Computed values

compound, symmetry, theory, result, experiment
yttrium(III) sulfide (Y₂S₃), R3̄c, SevenNet-0 (machine-learned potential), atomic volume 25.7 Å³/atom, "Y2S3 (P21/m): volume = 23.57 Å³/atom (293 K, diffraction)"
Cu2 W1, I4/mmm, DFT-PBEsol, atomic volume 12.8 Å³/atom, -
C6 Hf1 Nb3 Ta2, P4mm, HSE03+SOC, density of states N(E) averaged over approximately EF ± 0.4 eV 0.292 states/eV per atom, -
Li2TeF6, P-31m, DFT-HSE06, ΔEf -2.49 eV atom⁻¹, -